DFT results

At the CHGNet 0.3.0 (machine-learned potential) level, AgCd in P-6m2 shows a volume of 19.6 Å³ per atom. Experiment gives AgCd (Pm-3m) a volume of 18.46 Å³/atom (diffraction).
At the MACE-MPA-0 (machine-learned potential) level, rock-salt KCl in Fm-3m, No. 225 (-3.6% (001) biaxial strain) shows an energy relative to the unstrained cell of 11.20 meV/atom and a mean in-plane stress, positive in tension of -1.687 GPa.